Formula & Symmetry & System & Theory & Remark & Result & measured \\
\hline
HfSiO$_{4}$ & I4$_{1}$md & pressure: 15 GPa & HSE06@PBE & - & calculated direct gap E$_{g}$,dir 5.406 eV & - \\
In$_{6}$GaSb$_{7}$ & R3m & - & PET-OMAD-S (machine-learned potential) & - & heat of formation -0.07 eV atom⁻¹ & - \\
ZrN & F-43m & - & DFT (LDA) & - & density of states at the Fermi level 0.350 states/eV per atom; ⟨v$_{F}$⟩ 6.640 10⁵ m/s; ΔE relative to the B1 phase 453.3 meV/atom & - \\
YInSiGeO7 & P1 & - & B3LYP & - & calculated E$_{g}$ 5.11 eV & - \\
SnPbSeTe & P2$_{1}$/m & biaxially strained by -2.4% in the (100) plane & PET-OMAD-S (machine-learned potential) & - & E$_{strained}$ − E$_{unstrained}$ 9.473 meV/atom; average of the two in-plane principal stresses (tension taken as positive) -2.216 GPa & - \\
RhCu$_{3}$ & Cmme & pressure: 6 GPa & BLYP & - & density of electronic states g(E) within roughly 0.2 eV on either side of the Fermi level 0.737 states/eV per atom & - \\
SnSiSe$_{4}$ & C2 & - & DFT-PBEsol & - & volume per atom 30.6 Å³ per atom & - \\
BC$_{2}$N & Pmm2 & - & GW (G0W0@PBE) & - & calculated E$_{g}$ 2.98 eV & BC2N (phase not stated): band gap 2.0 eV \\
MnFeNi$_{2}$ & Pmmm & - & DFT-PBEsol & doubtful: it includes the strain energy of another functional's geometry & heat of formation 0.06 eV atom⁻¹ & - \\
Sr$_{2}$HfTiO$_{6}$ & P4/mmm & pressure: 12 GPa & DFT-PBEsol & - & volume change -5.708 % & - \\
NaSbTe$_{2}$ & R$\bar{3}$m & ε = +3.6% along [0001], all other strain components zero & CHGNet 0.3.0 (machine-learned potential) & without LO-TO splitting & ω$_{max}$(Γ) 102 cm^-1 & - \\
AgCrS$_{2}$ & R3m & biaxially strained by -4.5% in the (0001) plane & DFT-PBEsol & - & maximum spin magnetic moment on a single atom 2.743 Bohr magnetons; E$_{strained}$ − E$_{unstrained}$ 29.42 meV/atom; average of the two in-plane principal stresses (tension taken as positive) -6.080 GPa & unstrained AgCrS2 (R3m): ordered moment 2.66 μB (for Cr, 1.5 K, neutron powder diffraction) \\